Computed values

Within r²SCAN+rVV10, Hf3Se2S3Te in P1 (remark: doubtful: it includes the strain energy of another functional's geometry) is found to have an E_form of -1.61 eV atom⁻¹. CaMg2Zn3 in P4/mmm was studied in optPBE-vdW, where its E_form equals -0.19 eV atom⁻¹. Within DFT (r2SCAN), TlAlNP in Pmc21 is found to have an E_form of -0.29 eV atom⁻¹. Within hybrid DFT (HSE06), VCu5 in Cmmm (remark: not the ground state; doubtful: the cell isn't fully relaxed) is found to have an E_form of 0.05 eV atom⁻¹. Within PET-MAD-S 1.6 (machine-learned potential), SnCdS2 in P-3m1 is found to have an E_form of -0.52 eV atom⁻¹. SrGdO4 in Cm was studied in DFT-PBEsol, where its E_form equals -2.40 eV atom⁻¹. Ca2SbBr in P4/mmm was studied in DFT-PBEsol, where its E_form equals -1.43 eV atom⁻¹. KGaPH in P3m1 was studied in DFT (LDA), where its E_form equals -0.50 eV atom⁻¹. BaSr2As2 in P-3m1 was studied in DFT (LDA), where its E_form equals -1.15 eV atom⁻¹. FeRuRh10 in C2/m was studied in DFT-PBEsol (remark: not the ground state), where its E_form equals 0.00 eV atom⁻¹. Within WC, NaCl-type aluminium arsenide is found to have an E_form of -0.24 eV atom⁻¹. As measured, AlAs (F-43m) has a formation enthalpy of -27.8 kcal/mol (298 K). Within hybrid DFT (HSE06), La6InAgZn4 in I4/mmm is found to have an E_form of -0.38 eV atom⁻¹. Within rev-vdW-DF2, Zr2Ta2C3Si in Imm2 (remark: doubtful: it includes the strain energy of another functional's geometry) is found to have an E_form of -0.48 eV atom⁻¹. Within PET-MAD-S 1.6 (machine-learned potential), Mg3Hf3Cu3ZnIn2 in Imm2 is found to have an E_form of -0.11 eV atom⁻¹. Within DFT-PBEsol, Ni5Ag in P4/mmm is found to have an E_form of 0.12 eV atom⁻¹. BaMgS2O8 in R-3 was studied in DFT (r2SCAN), where its E_form equals -2.29 eV atom⁻¹. sodium iodate (NaIO3) in R3m was studied in r²SCAN+D4, where its E_form equals -0.96 eV atom⁻¹. As measured, NaIO3 (Pnma) has a formation enthalpy of -481.8 kJ/mol (298.15 K, National Bureau of Standards evaluation of thermochemical measurements). Cu2HgIn2S5 in Cm was studied in SCAN (remark: doubtful: it includes the strain energy of another functional's geometry), where its E_form equals -0.55 eV atom⁻¹. In2GaAlAs4 in P-4m2 was studied in DFT (r2SCAN), where its E_form equals -0.44 eV atom⁻¹. Within r²SCAN+SOC, Sc2AlSi2 in Immm is found to have an E_form of -0.74 eV atom⁻¹. La6As2SbBi3 in C2/m was studied in PET-MAD-S 1.6 (machine-learned potential), where its E_form equals -1.48 eV atom⁻¹. MoHgInF6 in P312 was studied in r²SCAN+rVV10 (remark: doubtful: it relaxed to a cell whose proportions differ from the given one's by over 8%), where its E_form equals -2.14 eV atom⁻¹. Within MACE-MPA-0 (machine-learned potential), MgHfZn in P4/nmm (remark: doubtful: it relaxed to a cell whose proportions differ from the given one's by over 8%) is found to have an E_form of -0.13 eV atom⁻¹. Within DFT (LDA), In4AlPBi4 in I-4m2 (remark: doubtful: it includes the strain energy of another functional's geometry) is found to have an E_form of 0.06 eV atom⁻¹. Ti4In3 in P6/mmm was studied in WC, where its E_form equals -0.03 eV atom⁻¹. tricalcium dibismuthide (Ca3Bi2) in R-3 was studied in mBEEF (remark: doubtful: it includes the strain energy of another functional's geometry), where its E_form equals -0.91 eV atom⁻¹. Measurements on Ca3Bi2 (phase not stated) find a formation enthalpy of -126 kcal/mol, or -1.09 eV/atom (298 K). Within DFT-PBEsol, LiScNiSn in F-43m is found to have an E_form of -0.66 eV atom⁻¹. Sc2TiB6 in P6/mmm was studied in DFT (LDA), where its E_form equals -0.98 eV atom⁻¹. Mo2RhCu in Pmmm was studied in DFT-PBEsol, where its E_form equals 0.01 eV atom⁻¹. Within DFT-PBEsol, ZnAl2Se4 in I-4 is found to have an E_form of -0.80 eV atom⁻¹. In5As4Sb in R3m was studied in DFT (LDA), where its E_form equals -0.16 eV atom⁻¹. MgAgGaTe3 in Cm was studied in vdW-DF, where its E_form equals -0.48 eV atom⁻¹.